Formula, Space group, Functional, Formation enthalpy [eV per atom], experiment
HfAgNaCl6, "P-31c, No. 163", r2SCAN+rVV10, -1.8, -
Au2AgMn, "Fm-3m, No. 225", r2SCAN meta-GGA, -0.2, -
Ag4Ba3Ge2, "C2/m, No. 12", r2SCAN meta-GGA, -0.4, -
CaNiO3, R-3c, r2SCAN+U, -1.7, -
CdNiTe2O6, "P1, No. 1", r2SCAN+U, -1.2, -
Sc6HfZr3, P21/m, r2SCAN meta-GGA, 0.0, -
Bi3Se4, "R-3m, No. 166", r2SCAN+rVV10, -0.3, "formation enthalpy -204.5 kJ/mol (powder, 298 K, EMF of concentration cells)"
BSF, "Amm2, No. 38", r2SCAN+rVV10, -1.6, -
AlFe2Si, "Fm-3m, No. 225", r2SCAN meta-GGA, -0.2, -
AuPt4Ni5, "P4/mmm, No. 123", r2SCAN meta-GGA, -0.1, -
Pd4VNb, "Pmmm, No. 47", r2SCAN meta-GGA, -0.4, -
W5RhIr6, Immm, r2SCAN meta-GGA, -0.3, -
Sn4Au4Ti3, "I-42m, No. 121", r2SCAN meta-GGA, -0.3, -
MoNb5Ti2, "I4/mmm, No. 139", r2SCAN meta-GGA, 0.0, -
PrCr2B6, Immm, r2SCAN meta-GGA, -0.5, -
Zr2SeS2, "C2/c, No. 15", r2SCAN meta-GGA, -1.7, -
AlMn4Nb, "F-43m, No. 216", r2SCAN meta-GGA, -0.1, -
AlCr7VTa3, "P3m1, No. 156", r2SCAN meta-GGA, 0.1, -
La2MgRu2, C2/c, r2SCAN meta-GGA, -0.2, -
NpDyPo4, "Imm2, No. 44", r2SCAN+rVV10, -1.0, -
Pm4N2S3, "C2/m, No. 12", r2SCAN meta-GGA, -2.1, -
Al9Rh3Sc2, "C2/c, No. 15", r2SCAN meta-GGA, -0.9, -
HfNiAsO6, "P42nm, No. 102", r2SCAN+U, -2.0, -
PaPbLi2Cl8, "P-1, No. 2", r2SCAN+rVV10, -2.0, -